Task: estimate the mBEEF result for NaO (#194) (at 4.5 GPa).
Answer: calculated band gap 2.74 eV

Task: estimate the PBEsol result for NiPdAg3 (#10) (at 16 GPa) (remark: without LO-TO splitting).
Answer: highest zone-center phonon frequency 286 cm⁻¹

Q: What does PBEsol give for In3Zr5 (#65) (on the lattice of Ti5In3)?
A: The lowest optical phonon at the zone centre (negative if imaginary) is 76.65 cm⁻¹.

Q: What does r2SCAN give for CaWO4 (I41/a) (-3% uniaxial strain along [001])?
A: The volume is 12.8 Å³ per atom.
Experimentally, unstrained CaWO4 (I41/a) has a volume of 13.03 Å³/atom (diffraction).

Q: What does PET-OMat-S (machine-learned potential) give for SnAl2GaCo4 (#47)?
A: The shear modulus (Hill average) is 57.58 GPa, the Young's modulus (Hill average) is 153.8 GPa, the highest zone-centre vibration of the computed cell is 313.3 cm⁻¹, the energy of mixing from Co4GaAl3 and Co4GaSn3 in the Pmmm structure is 35.50 meV/atom, the Poisson's ratio (Hill average) is 0.336 and the longitudinal speed of sound in a polycrystal is 5.468 km/s.

Task: estimate the HSE06 result for SnPdMgLi (#216).
Answer: volume 16.8 Å³ per atom
In experiments on it, the volume is 16.54 Å³/atom (diffraction).

Q: What does r2SCAN give for Te (#152)?
A: The volume is 36.2 Å³ per atom.
When it is measured, the volume is 33.94 Å³/atom (diffraction).

Q: What does WC give for HfTiAg2 (P4mm)?
A: The volume is 17.7 Å³ per atom.